Experimentally, TiO2 (I41/amd) has a band gap of 3.3 eV (anatase, approximate value).
Q: What does AM05 give for titanium dioxide (anatase)?
A: The calculated band gap is 2.09 eV.

Task: estimate the LDA result for TiPd6Ge3Si3 [P3m1, No. 156] (remark: not the ground state).
Answer: calculated band gap 0.00 eV

Q: What does rev-vdW-DF2 give for a 2D form of BiSbSe3 (+4% biaxial strain in its plane)?
A: The calculated band gap is 0.36 eV.

Q: What does GLLB-SC give for Cu3VSe2S2 [Cmm2, No. 35] (+2.4% biaxial strain in the (010) plane)?
A: The calculated band gap is 1.48 eV.

Q: What does PBE give for Sc2GeSiO7 [Cm] (at 4 GPa)?
A: The calculated band gap is 4.49 eV.

Task: estimate the TPSS result for Pt2SSe3 [P3m1, No. 156].
Answer: calculated band gap 0.00 eV

In experiments on YPO4 (I41/amd), the optical gap is 8.55 eV (powder, 7 K, exciton peak in VUV luminescence excitation spectrum).
Q: What does PBEsol give for xenotime yttrium phosphate [I4_1/amd, No. 141]?
A: The calculated band gap is 5.96 eV.

Task: estimate the PBE result for Al4PAs3 [Cm, No. 8] (Cm order with 42% unlike pairs).
Answer: calculated band gap 1.45 eV